[B1WC] monoclinic AgGaSeSO₈ (Cm): calculated band gap = 3.4 eV
[HISS] Pt3Ni2Al (Cmmm): calculated band gap = 0.0 eV
[Stillinger-Weber (force field)] rhombohedral Cd₅Zn₂Se₂Te₅ (R3m), under uniaxial strain of +2.4% in the [0001] direction: cell volume per atom = 31 Å^3/atom
[PBEsol] trigonal Na₂SrSe₂ (P3̄m1): effective mass of electrons = 0.21 mₑ
[PBEsol] tetragonal TiNi₂Ga (P4/mmm), (001) plane strained biaxially by -0.8%: cell volume per atom = 13 Å^3/atom; vs measured: unstrained TiNi2Ga (Fm-3m): volume = 12.71 Å³/atom (diffraction)
[PET-OMat-S (machine-learned potential)] cubic Cu₃AsSe₄ (P4̄3m), under uniaxial strain of -1% in the [001] direction: strain energy Es = 0.225 meV atom⁻¹, uniaxial stress (+ tensile, − compressive) = -0.323 GPa
[r²SCAN+D3(BJ)] orthorhombic C₂H₆Cl₅TaTe (Cmc2₁), [010]–[001] shear strain: +1.8%: strain energy Es = 0.101 meV atom⁻¹, shear stress component = 0.106 GPa
[PET-OMat-S (machine-learned potential)] orthorhombic NbV₂C (Cmcm) (remark: without LO-TO splitting): highest phonon wavenumber at q = 0 (without LO–TO splitting) = 533 cm-1
[PBEsol+DMFT] tetragonal ordered Zr₀.₅Ti₀.₅SnSe (P4mm), pressure: 4 GPa: largest paramagnetic-state d-shell local moment at long times = 0.271 Bohr magnetons, largest instantaneous d-shell magnetic moment = 1.623 Bohr magnetons, quasiparticle mass enhancement = 1.200
[SevenNet-0 (machine-learned potential)] tetragonal Cs₂K₃AuO₂Te (P4̄m2): formation energy per atom = -1.1 eV/atom
[WC] orthorhombic Ga₃AlAsBi₃ (Pmm2) (remark: doubtful: it includes the strain energy of another functional's geometry): formation energy per atom = 0.0 eV/atom
[r2SCAN] Ba2In5Al3 (P-4m2), +1.5% biaxial strain in the (001) plane: cell volume per atom = 28 Å^3/atom
[HSE06] orthorhombic ordered K₂LiAl₀.₅Ga₀.₅P₂ (I222), (001) plane strained biaxially by +1.5%: calculated band gap = 2.4 eV
[PET-OMat-S (machine-learned potential)] TaNb6WC4 (P3m1), at 8 GPa: cell volume per atom = 14 Å^3/atom
[SOGGA] trigonal Si₅Ge₆C (P3m1), under uniaxial strain of -1.5% in the [0001] direction: cell volume per atom = 19 Å^3/atom
[PET-OMat-S (machine-learned potential)] cubic Na₂LiCoH₆ (Fm3̄m) (remark: without LO-TO splitting): highest phonon wavenumber at q = 0 (without LO–TO splitting) = 1860 cm-1